InBO$_3$ (Cmcm) / r2SCAN+rVV10 / cell volume per atom: 10.8 A^3/atom; vs lab value: InBO3 (R-3c): volume 10.36 Å³/atom (296 K, diffraction)
La$_2$NiGa$_2$ (Cmcm) / DFT-r2SCAN / cell volume per atom: 23.3 A^3/atom
BaAgAsS$_3$ (P2$_1$3) / DFT-r2SCAN / cell volume per atom: 31.4 A^3/atom
Zr2VW2ReO16 (P1) / r2SCAN+rVV10 / cell volume per atom: 12.7 A^3/atom
Pr2Ti2O7 (Fd-3m) / DFT-HSE06 / cell volume per atom: 12.6 A^3/atom
Li2Zr5N7 (I4/mmm) / DFT-PBEsol / cell volume per atom: 11.4 A^3/atom
LiCuO$_2$ (Pmmn) / r2SCAN+U+rVV10 / cell volume per atom: 9.3 A^3/atom
BaAg$_2$Te$_2$ (Pnma) / HSE06+D3 / cell volume per atom: 28.3 A^3/atom
Hf$_2$ZrNbWC$_5$ (P6$_3$mc) / DFT-r2SCAN / cell volume per atom: 11.8 A^3/atom
Ti$_{24}$Ge$_5$N$_{21}$ (R3m) / DFT-r2SCAN / cell volume per atom: 10.7 A^3/atom
antiperovskite Sc$_3$InN (Pm$\bar{3}$m) / DFT-r2SCAN / cell volume per atom: 17.7 A^3/atom; vs lab value: volume 17.60 Å³/atom (diffraction)
Be$_2$V$_2$O$_7$ (P$\bar{1}$) / r2SCAN+rVV10 / cell volume per atom: 9.5 A^3/atom